Simulation summary

* BaSrHfZrO6 (P2/m), at 4 GPa: SCAN average volume per atom 13.9 Å3/atom
* NaCl-type scandium monobismuthide, +0.5% uniaxial deformation along [111]: PBE average volume per atom 27.7 Å3/atom
* TiSi3O8 (C2, no. 5): SevenNet-l3i5+D3(BJ) (machine-learned potential) average volume per atom 16.5 Å3/atom
* YGaAl2N4 (Cm, no. 8): PBEsol average volume per atom 12.4 Å3/atom
* hcp Ru (P63/mmc): r2SCAN average volume per atom 13.5 Å3/atom [observed: volume 13.55 Å³/atom (diffraction)]
* WMo3S6Se2 (Cm, no. 8), at a pressure of 1.5 GPa: LDA average volume per atom 17.2 Å3/atom
* Na2Mn2AsSb (P4mm, no. 99), -2.4% uniaxial deformation along [110]: PET-OMat-S (machine-learned potential) (remark: doubtful: it relaxed to a cell whose proportions differ from the given one's by over 8%) average volume per atom 20.1 Å3/atom
* cubic perovskite RbFeF3: PBE (remark: not the ground state) average volume per atom 14.9 Å3/atom
* BaAg2Se2 (I4/mmm, no. 139): r2SCAN average volume per atom 25.0 Å3/atom
* ordered Ge0.125Si0.875 (Pmm2, no. 25), at a pressure of 2 GPa: WC average volume per atom 20.0 Å3/atom
* TiWRh2 (P4/mmm), -0.8% biaxial strain in the (001) plane: CHGNet 0.3.0 (machine-learned potential) average volume per atom 15.0 Å3/atom
* CoIrAl5 (Cm, no. 8): PBEsol average volume per atom 14.1 Å3/atom
* ZrSSe (R3m, no. 160): rev-vdW-DF2 average volume per atom 24.0 Å3/atom
* NiCuSe2S2 (P2/m), +1.5% uniaxial strain along [001]: CHGNet 0.3.0 (machine-learned potential) average volume per atom 17.4 Å3/atom
* SrSnTi2O6 (Amm2, no. 38): PBE average volume per atom 12.7 Å3/atom
* cubic perovskite YAlO3 (Pm-3m): r2SCAN average volume per atom 10.0 Å3/atom [observed: YAlO3 (P63/mmc): volume 12.34 Å³/atom (diffraction)]